DFT results

At the MACE-MPA-0 (machine-learned potential) level, Sn2GeSiO8 [P2/m] shows a V/N of 10.7 Å³ per atom.
As measured, unstrained W2C (P-31m) has a = 5.19, c = 4.724 Å (neutron powder diffraction). As measured, unstrained W2C (hexagonal (L'3), P63/mmc) has a density of 17.34 g/cm³ (X-ray density). According to DFT (r2SCAN), W2C [P-31m] (+1.2% biaxial strain in the (10-10) plane) has a unit cell dimension c of 4.806 Å, a theoretical density of 16.55 g cm⁻³, a mean nearest-neighbor separation of 2.110 Å, a d_min(C–first shell) of 2.102 Å, a maximum first-shell bond length around carbon of 2.142 Å and a strain component in the direction normal to (101̄0) of -0.991 %.
At the MACE-MPA-0 (machine-learned potential) level, cubic perovskite lanthanum gallate (under an applied pressure of 2 GPa) (remark: without LO-TO splitting) shows an ω_max(Γ) of 624 cm-1.
At the DFT (r2SCAN) level, InAlTe₃ [P6₃/mmc] (remark: doubtful) shows a mean density of states in a window of roughly ±0.2 eV centred on EF of 0.058 states/eV per atom.
According to PET-OMat-S (machine-learned potential), IrBi₃ [Im3̄] has an incompressibility of 76 GPa.
At the MACE-MPA-0 (machine-learned potential) level, SnMoN₂Br₂ [P6̄m2] shows a formation energy from the elements of -0.04 eV per atom.
According to DFT (PBEsol), CrWN2 [P3m1] (P3m1 order with 6% unlike pairs) (remark: doubtful: it includes the strain energy of another functional's geometry) has a total-energy difference E − E(ordered P63/mmc) of 48.53 meV per atom.
According to GLLB-SC, InGa₂N₃ [Cm] ((100) in-plane biaxial strain of +2%) has a calculated electronic band gap of 1.00 eV.
When WS2 (C7, P63/mmc) is measured, the formation enthalpy is -259.4 kJ/mol (298.15 K). At the PET-OMat-S (machine-learned potential) level, WS2 [Pa-3] (remark: doubtful: it includes the strain energy of another functional's geometry) shows a formation energy from the elements of -0.15 eV per atom.
According to DFT (PBEsol), Pb₃Ru₂O₇ [I4/mmm] has a mean density of states in a window of roughly ±0.4 eV centred on EF of 0.546 states/eV per atom and a spin polarization near EF of 1.32 %.
At the DFT (PBEsol) level, TiSn₂Si₃O₁₂ [P2] ((100) in-plane biaxial strain of +1%) shows a maximum first-shell bond length around titanium of 1.806 Å and a strain component in the direction normal to (100) of -0.346 %.
According to DFT (PBE), TaVO5 [Pm] (on the lattice of TaNbO5) has a calculated electronic band gap of 0.54 eV.
According to PET-MAD-S 1.6 (machine-learned potential), SrLaCuO₄ [I4mm] ((001) in-plane biaxial strain of +1.5%) has a V/N of 13.2 Å³ per atom.
When B (β-rhombohedral, R-3m) is measured, the hole mass is 1.8 m_e. At the DFT (r2SCAN) level, alpha-B [R-3m] shows a directionally averaged hole effective mass (harmonic mean) of 0.263 mₑ.
At the rSCAN level, Ti₂Nb₃VN₆ [P3m1] shows a mean density of states in a window of roughly ±0.4 eV centred on EF of 0.470 states/eV per atom.
At the DFT-LDA level, Sr₂ZnN₂ [I4/mmm] ((100) in-plane biaxial strain of +2%) (remark: doubtful) shows a mean electronic dielectric constant ε∞ of 6.344 and a n∞ (orientational average) of 2.519.
When unstrained LuRu3B2 (P6/mmm) is measured, the band gap is 0 eV (a metal, no gap). At the DFT-LDA level, LuRu₃B₂ [P6/mmm] ((0001) in-plane biaxial strain of +1.5%) shows a calculated electronic band gap of 0.00 eV.
At the DFT (r2SCAN) level, TaMoSe₄ [P6̄m2] (remark: doubtful: it includes the strain energy of another functional's geometry) shows a formation energy from the elements of -0.83 eV per atom.
According to GFN1-xTB (tight binding), ordered Si₀.₅Sn₀.₅ [P6̄m2] has a V/N of 27.3 Å³ per atom.
As measured, KCu2TaSe4 (Ama2) has a volume of 25.52 Å³/atom (diffraction). At the DFT (PBEsol) level, KCu₂TaSe₄ [Ama2] shows a V/N of 24.8 Å³ per atom.
When unstrained CdO (Fm-3m) is measured, the volume is 12.95 Å³/atom (diffraction). At the DFT (r2SCAN) level, wurtzite CdO [P63mc] (+2% biaxial strain in the (0001) plane) shows a V/N of 16.0 Å³ per atom.
According to DFT (r2SCAN), α-titanium ((0001) in-plane biaxial strain of -2.4%) has a lowest Γ-point phonon frequency excluding acoustic modes (imaginary reported as negative) of 140.6 cm-1.
At the LDA+U level, BaPbTiO₄ [I4mm] shows a V/N of 14.2 Å³ per atom.
At the HSE06@PBE level, ordered InP₀.₅As₀.₅ [P3m1] shows a calculated direct gap Eg,dir of 0.748 eV.
According to DFT (r2SCAN), NaCdSb [Pnma] ((100) in-plane biaxial strain of +1.2%) has a cell parameter a of 7.931 Å, a unit cell dimension b of 4.801 Å, a unit cell dimension c of 8.626 Å, a theoretical density of 5.200 g cm⁻³, a mean nearest-neighbor separation of 3.018 Å and a d_min(Cd–first shell) of 2.915 Å.
At the MACE-MPA-0 (machine-learned potential) level, InAlO₃ [R3̄c] shows a G_VRH of 49.84 GPa, a Hill-averaged Young's modulus of 136.6 GPa, a stiffness matrix element C11 of 288.2 GPa, a stiffness matrix element C12 of 233.2 GPa, a stiffness matrix element C13 of 80.21 GPa and a stiffness matrix element C33 of 262.4 GPa.
According to MS2, sodium lanthanum titanate (NaLaTi₂O₆) [I4̄2m] ((001) in-plane biaxial strain of -1.2%) has an E_strain of 3.764 meV per atom and a mean in-plane stress (negative in compression) of -4.226 GPa.
According to PET-OMat-S (machine-learned potential), WC-type niobium nitride (-2.4% (101̄0) biaxial strain, out-of-plane dimension fixed) has an E_strain of 34.44 meV per atom and a mean in-plane stress (negative in compression) of -21.98 GPa.
According to DFT (r2SCAN), Na₈Ni₅O₁₀ [Cm] has a largest on-site spin moment of 0.520 μB.
Measurements on ZnTa2O6 (Pbcn) find a band gap of 4.36 eV. According to hybrid DFT (HSE06), ZnTa2O6 [P42/mnm] has a calculated direct gap Eg,dir of 4.439 eV.
At the HSE06@PBE level, SnCdZn₂O₄ [Pm] shows a calculated electronic band gap of 0.95 eV.
According to hybrid DFT (HSE06), In6Ga2Te7S [Amm2] has a calculated direct gap Eg,dir of 0.369 eV.